{"formula": "Cu3SbTe4", "sg": "I-42m, no. 121", "xc": "MACE-MPA-0 (machine-learned potential)", "remark": "without LO-TO splitting", "highest Γ-point phonon frequency [cm⁻¹]": 156}
{"formula": "In5AlP6", "sg": "P-4m2, no. 115", "xc": "GGA-PBEsol", "remark": "without LO-TO splitting", "highest Γ-point phonon frequency [cm⁻¹]": 406}
{"formula": "Li2ZrO3", "sg": "Cmmm, no. 65", "expt.": "Li2ZrO3 (C2/c): smallest direct gap = 5.5 eV (powder, UV-vis diffuse reflectance)", "xc": "SCAN0", "calculated minimum vertical band gap [eV]": 6.970}
{"formula": "ordered Hf5Zn0.5Cd0.5", "sg": "I4/mmm, no. 139", "xc": "optB88-vdW", "electronic DOS in a window of about ±0.4 eV centered on the Fermi energy [states/eV per atom]": 1.157}
{"formula": "InSnSb", "sg": "P3m1", "xc": "GGA-PBEsol", "elastic stiffness coefficient c13 [GPa]": 34.11, "elastic stiffness coefficient c33 [GPa]": 59.61, "elastic stiffness coefficient c44 [GPa]": 32.93, "Voigt-Reuss-Hill Poisson ratio ν_VRH": 0.265, "v_L (polycrystal) [km/s]": 3.263, "speed of sound (shear waves, polycrystal) [km/s]": 1.844}
{"formula": "ordered V3Ge0.5Sn0.5", "sg": "Pm-3, no. 200", "xc": "GGA-PBEsol", "average volume per atom [Å³ per atom]": 14}
{"formula": "CaIr2SiP", "sg": "I4mm, no. 107", "xc": "r2SCAN meta-GGA", "D_calc [g cm⁻³]": 9.943, "average nearest-neighbour interatomic distance [Å]": 2.525, "lattice parameter along the a axis [Å]": 4.038, "unit-cell parameter c [Å]": 9.908, "Ir-site bond length averaged over the 4 nearest neighbours [Å]": 2.386}
{"formula": "KNaS", "sg": "P4/nmm, no. 129", "xc": "PET-OMat-S+D3(BJ) (machine-learned potential)", "average volume per atom [Å³ per atom]": 27}
{"formula": "ordered CuScSe0.5S0.5Te", "sg": "C2, no. 5", "xc": "HISS", "CBM effective mass [m0]": 0.46}
{"formula": "ThTeF2", "sg": "Pmmn, no. 59", "xc": "r2SCAN meta-GGA", "remark": "without LO-TO splitting", "highest Γ-point phonon frequency [cm⁻¹]": 385}
{"formula": "LuTi2Ga4", "sg": "I4/mmm, no. 139", "case": "+2.4% uniaxial deformation along [001]", "xc": "r2SCAN meta-GGA", "average strain perpendicular to the loading direction [%]": -0.499}
{"formula": "Zr2Fe2Al", "sg": "Immm, no. 71", "case": "-1.5% uniaxial deformation along [100]", "xc": "GGA-PBEsol", "remark": "without LO-TO splitting", "highest Γ-point phonon frequency [cm⁻¹]": 360}